Calculated properties

compound, symmetry, theory, remark, result, observed
defect stannite HgIn₂Te₄, -, r²SCAN+D3, -, a-axis lattice constant 6.221 angstrom; c 12.690 angstrom, "a = 6.186, c = 12.37 Å (defect stannite)"
tetragonal calcium tungstate (CaWO₄), #88, r²SCAN+D4, -, a-axis lattice constant 5.242 angstrom; c 11.334 angstrom, "a = 5.243, c = 11.376 Å (scheelite, single crystal, single-crystal X-ray diffraction)"
orthorhombic iodine, #64, B3LYP, it relaxed far from the starting structure, a-axis lattice constant 15.150 angstrom; length of lattice vector b 4.995 angstrom; c 10.105 angstrom, "a = 7.265, c = 9.791 Å (on the paper's own axes)"
rutile magnesium fluoride, -, HSEsol, -, calculated Eg 9.4 eV, band gap = 12.4 eV (reflectance)
orthorhombic copper zinc silicon sulfide (Cu₂ZnSiS₄), #31, r²SCANh, -, average volume per atom 18 Å³/atom, "volume = 18.26 Å³/atom (296 K, diffraction)"
A15 Nb₃Pb, #223, PBE+D3, -, a-axis lattice constant 5.304 angstrom, a = 5.27 Å (Cr3Si type)
ZrSiS, P4/nmm, rev-vdW-DF2, -, average volume per atom 17 Å³/atom, volume = 16.86 Å³/atom (diffraction)
rhombohedral lithium tungstate (Li₂WO₄), #148, MS2, -, a-axis lattice constant 14.326 angstrom; c 9.541 angstrom, "a = 14.361, c = 9.602 Å (phenakite type, single crystal, X-ray diffraction)"
cubic lutetium oxide (Lu₂O₃), #206, PBE0, -, calculated smallest direct gap 6.03 eV, band gap = 5.5 eV (optical edge)
hexagonal Ni₂Mo₃O₈, #186, AM05, -, average volume per atom 11 Å³/atom, -
trigonal Rb₃Sb₂Br₉, #164, B3LYP, -, average volume per atom 41 Å³/atom, volume = 37.89 Å³/atom (diffraction)
L12 Zr₃Al, -, rVV10, -, Zr spin magnetic moment ms 0.00 μB, -
C40 TaSi2, P6422, r²SCAN0, -, magnetic moment per atom 0.0 μ_B/atom, -
cubic uranium monoxide (UO), #225, rev-vdW-DF2, -, magnetic moment per atom 1.0 μ_B/atom, -
orthorhombic BaHo₂ZnO₅, #62, HSEsol, "of the electrons alone, at long wavelengths", real part of the refractive index 2.00; optical birefringence 0.0148, -
reedmergnerite (NaSi₃BO₈), -, r²SCANh, -, B0 77 GPa, "bulk modulus = 68.7 GPa (triclinic feldspar, B ordered in T1o, high-pressure powder X-ray diffraction)"